DFT results

[BEEF-vdW] ZnMn2O4 (space group I41/amd) (remark: without LO-TO splitting): highest zone-center phonon = 630 cm⁻¹; vs lab value: highest zone-centre phonon 679 cm⁻¹ (tetragonal spinel, ceramic, 300 K, micro-Raman scattering)
[HSE06+D3] cubic Nd2Zr2O7 (neodymium zirconate) (space group Fd-3m, #227) (remark: without LO-TO splitting): highest zone-center phonon = 780 cm⁻¹
[r²SCAN-L] rutile zinc difluoride (space group P42/mnm, #136) (remark: without LO-TO splitting): highest zone-center phonon = 509 cm⁻¹; vs lab value: highest zone-centre phonon 522 cm⁻¹ (rutile, B2g Raman)
[PBE0] TiN (titanium mononitride) (remark: without LO-TO splitting): highest zone-center phonon = 549 cm⁻¹
[PBE+U] inverse spinel NFO (space group Imma, #74) (remark: without LO-TO splitting): highest zone-center phonon = 654 cm⁻¹; vs lab value: NiFe2O4 (spinel, Fd-3m): highest zone-centre phonon 700 cm⁻¹ (powder, Raman)
[optB88-vdW] pyrope garnet Mg3Al2Si3O12 (remark: without LO-TO splitting): highest zone-center phonon = 1029 cm⁻¹
[revPBE] wulfenite (PbMoO4) (space group I41/a) (remark: without LO-TO splitting): highest zone-center phonon = 851 cm⁻¹; vs lab value: highest zone-centre phonon 866 cm⁻¹ (powder, Raman)
[SCAN] calomel (mercury(I) chloride) (remark: without LO-TO splitting): highest zone-center phonon = 282 cm⁻¹; vs lab value: highest zone-centre phonon 275 cm⁻¹ (Raman scattering)
[HSE06] cobalt triantimonide skutterudite (remark: without LO-TO splitting): highest zone-center phonon = 283 cm⁻¹; vs lab value: highest zone-centre phonon 275 cm⁻¹ (infrared reflectivity)
[r²SCAN+rVV10] rock-salt NaBr (space group Fm-3m) (remark: without LO-TO splitting): highest zone-center phonon = 149 cm⁻¹; vs lab value: NaBr (Fm-3m): highest zone-centre phonon 135 cm⁻¹ (film, far-infrared transmission)
[r²SCAN+D3] NaCl-type calcium selenide (remark: without LO-TO splitting): highest zone-center phonon = 187 cm⁻¹; vs lab value: highest zone-centre phonon 168 cm⁻¹ (single crystal, infrared reflection)
[r²SCAN0] Ag2WO4 (space group Pnn2) (remark: without LO-TO splitting): highest zone-center phonon = 934 cm⁻¹; vs lab value: Ag2WO4 (Fd-3m): highest zone-centre phonon 912 cm⁻¹ (powder, micro-Raman)
[vdW-DF-cx] rock-salt SrSe (space group Fm-3m) (remark: without LO-TO splitting): highest zone-center phonon = 139 cm⁻¹; vs lab value: zone-centre TO phonon 141 cm⁻¹
[vdW-DF2] chalcostibite CuSbS2 (space group Pnma) (remark: without LO-TO splitting): highest zone-center phonon = 292 cm⁻¹; vs lab value: CuSbS2 (chalcostibite, Pnma): highest zone-centre phonon 335 cm⁻¹ (film, Raman)
[r²SCAN-L] galena (PbS) (space group Fm-3m) (remark: without LO-TO splitting): highest zone-center phonon = 40 cm⁻¹; vs lab value: highest zone-centre phonon 65.04 cm⁻¹ (300 K, zone-centre TO phonon)
[RPBE] monoclinic KYbW (remark: without LO-TO splitting): highest zone-center phonon = 891 cm⁻¹